Simulation summary

crystal; space group; system; method; volume [Å³ per atom]; experiment
tetragonal Ba2O6SnZr; P4/mmm; -; AM05; 14.6; -
trigonal LaO6Sc2Y; P-3m1; -; SevenNet-0 (machine-learned potential); 14.6; -
orthorhombic Ag2W3; Fmmm; -1.2% isotropic strain within the (100) plane; PET-MAD-S 1.6 (machine-learned potential); 16.2; -
tetragonal O6PbSnSrZr; P4/mmm; -; MACE-MPA-0 (machine-learned potential); 14.4; -
hexagonal CdO6Sc2Sn; P-6m2; -; DFT (LDA); 12.6; -
NbV2MoS6; R3; +1.5% biaxial strain in the (0001) plane; DFT-PBEsol; 16.3; -
trigonal C3Ge2Si4Sn; P3m1; pressure: 2.5 GPa; GFN1-xTB (tight binding); 15.7; -
rhombohedral BaO6Zr3; R32; -; DFT (LDA); 13.3; -
hexagonal tungsten mononitride; P63/mmc; -4.5% isotropic strain within the (0001) plane; DFT-r2SCAN; 9.4; unstrained WN (P-6m2): volume = 10.23 Å³/atom (diffraction)
K4CdAs2; R-3m; -; DFT (LDA); 35.0; volume = 38.42 Å³/atom (diffraction)
C15 TiCo2; Fd-3m; -; PET-OMat-S (machine-learned potential); 12.2; volume = 12.55 Å³/atom (diffraction)
rhombohedral RhRu; R-3m; -0.75% isotropic strain within the (11-20) plane; DFT-r2SCAN; 13.5; -
Hg2SSe; P3m1; -1.5% biaxial strain in the (0001) plane; DFT-PBE; 28.4; -
orthorhombic GaGd; Cmcm; -; DFT-PBEsol; 23.7; -
Sb2Te; Cmce; at 6 GPa; DFT-PBEsol; 26.3; -
tetragonal O9PbSr2Ti3; P4/mmm; -1% isotropic strain within the (001) plane; DFT-r2SCAN; 11.9; -